DFT results

Crystal & Space group & Case & Theory & Remark & Result & expt. \\
\hline
Sr4SbBr5 & #12 & - & EV93 & - & effective mass of electrons 0.50 mₑ & - \\
YAgSeS & #8 & - & GGA-PBEsol & - & calculated band gap 1.7 eV & - \\
Hf2Ti2C3 & #139 & on the lattice of Hf2Mo2C3 & r2SCAN+SOC & - & density of states within about 0.2 eV of the Fermi energy 0.417 states/eV per atom & - \\
L12 FePt3 & Pm-3m & -0.8% biaxial strain in the (001) plane & r2SCAN meta-GGA & not the ground state & volume per atom 15 Å3/atom & unstrained FePt3 (Pm-3m): volume = 14.42 Å³/atom (diffraction) \\
FeNiP & #189 & +3.6% shear strain between [11-20] and [0001] & vdW-DF-C09 & - & density of states within about 0.2 eV of the Fermi energy 0.716 states/eV per atom; degree of spin polarisation around E_F -64.68 %; largest local magnetic moment (spin contribution) 1.446 μB & - \\
BaCu3O4 & #65 & +4.5% uniaxial strain along [001], other dimensions held & HSE06 hybrid DFT & doubtful & net magnetization 0.1 Bohr magnetons per atom & - \\
Co3Ni & Pm-3m & at 3 GPa & DFT-LDA & without LO-TO splitting & maximum zone-center phonon frequency (no LO-TO splitting) 279 cm^-1 & - \\
Y2CuGa & #123 & - & r2SCAN meta-GGA & - & volume per atom 22 Å3/atom & - \\
AlGa3As2Sb2 & #5 & - & WC & doubtful: it includes the strain energy of another functional's geometry & energy of mixing ΔE_mix (reference states: Al2AsSb and Ga2AsSb, both in space group I-42d) 2.582 meV per atom & - \\
In2S3 & #166 & - & rVV10 & doubtful: it relaxed to a cell whose proportions differ from the given one's by over 8% & ΔE_f -0.6 eV atom⁻¹ & In2S3 (I41/amd): formation enthalpy = -356 kJ/mol, or -0.738 eV/atom \\
Ag2HgSiS2Se2 & #42 & - & PET-OMAD-S (machine-learned potential) & - & Voigt–Reuss–Hill shear modulus 16.03 GPa; VRH Young's modulus 44.06 GPa; Poisson's ratio ν_H in the Hill approximation 0.374; v_L (polycrystal) 3.672 km s⁻¹; speed of sound (shear waves, polycrystal) 1.645 km s⁻¹; Debye temperature Θ_D from the average sound velocity 193.3 K & - \\
Ni3In2Sn & P6/mmm & - & SCAN+rVV10 & - & ΔE_f -0.2 eV atom⁻¹ & - \\
ScZr3Ge2 & #115 & - & r2SCAN meta-GGA & - & resistivity ρ at 300 K 60 μΩ-cm & - \\
Ge6MoWCo4 & #139 & - & PET-OMat-S (machine-learned potential) & - & lowest zone-centre optic mode frequency (negative when imaginary) 47.61 cm^-1 & - \\
IrRhZnGa & #216 & +3% biaxial strain in the (110) plane, other dimensions held & optB86b-vdW & - & density of states within about 0.2 eV of the Fermi energy 0.280 states/eV per atom; ⟨v_F⟩ 8.179 10⁵ m/s; E_strained − E_unstrained 33.14 meV per atom; mean in-plane normal stress in the tension-positive convention 12.31 GPa & - \\
NbPt2 & I4/mmm & - & GGA-PBEsol & - & stiffness matrix element C13 177.2 GPa; stiffness matrix element C33 489.1 GPa; stiffness matrix element C44 97.62 GPa; Poisson's ratio ν_H in the Hill approximation 0.377 & - \\
BeSe & #164 & - & rev-vdW-DF2 & doubtful: two programs disagree under rev-vdW-DF2 & mean phonon thermal conductivity κ_ph at a temperature of 300 K 35.11 W m⁻¹ K⁻¹; κ_L (⊥ c, 300 K) 51.41 W m⁻¹ K⁻¹; directionally averaged lattice thermal conductivity at room temperature without isotope scattering 40.38 W m⁻¹ K⁻¹ & - \\
TiCr2 & Fd-3m & - & GGA-PBEsol & - & calculated band gap 0.0 eV & - \\
K3In2Br5 & #139 & +2.25% shear strain between [110] and [001] & HSE06 hybrid DFT & - & lowest zone-centre optic mode frequency (negative when imaginary) 16.14 cm^-1 & - \\
BiSb3P4O4 & P1 & - & rVV10 & - & m_h* (harmonic average over directions) 0.247 mₑ; Voigt–Reuss–Hill shear modulus 18.85 GPa; VRH Young's modulus 47.41 GPa; Poisson's ratio ν_H in the Hill approximation 0.258; v_L (polycrystal) 3.430 km s⁻¹ & - \\
Nb3CrC4 & #221 & +2% biaxial strain in the (001) plane, other dimensions held & PET-OMat-S (machine-learned potential) & - & lowest zone-centre optic mode frequency (negative when imaginary) 66.92 cm^-1 & - \\
MgYZn4 & #191 & - & GGA-PBEsol & - & B_0 72 GPa & - \\
KS & #187 & - & HSE06 hybrid DFT & - & volume per atom 31 Å3/atom & - \\
BaLaZn2Ga2 & #164 & - & SevenNet-l3i5 (machine-learned potential) & without LO-TO splitting & maximum zone-center phonon frequency (no LO-TO splitting) 131 cm^-1 & - \\